DFT results

| Compound | Symmetry | Case | Method | Mean atomic volume [A^3/atom] | experiment |
|---|---|---|---|---|---|
| La$_{4}$CuAg$_{2}$Ga | R$\bar{3}$m | - | DFT-PBEsol | 25.4 | - |
| TiPt$_{2}$Al | P4/mmm | -1% biaxial strain in the (001) plane | DFT-PBEsol | 14.5 | - |
| W$_{5}$Mo$_{7}$ | P2/m | +1% biaxial strain in the (001) plane | DFT-PBEsol | 15.7 | - |
| silver metaniobate | C2/m | - | TM | 13.0 | AgNbO3 (Pbcm): volume 12.15 Å³/atom (292 K, diffraction) |
| ScB$_{6}$As$_{7}$ | R3 | - | DFT-PBEsol | 15.2 | - |
| Co$_{3}$Pt$_{2}$Cu | C2/m | -1.5% biaxial strain in the (001) plane | EAM (force field) | 12.1 | - |
| Al$_{2}$SeSCl$_{2}$ | Pm | -2.4% uniaxial strain along [010] | PET-OMAD-S+D3(BJ) (machine-learned potential) | 22.9 | - |
| Co$_{2}$RuSi$_{2}$ | R3m | - | DFT-PBEsol | 11.4 | - |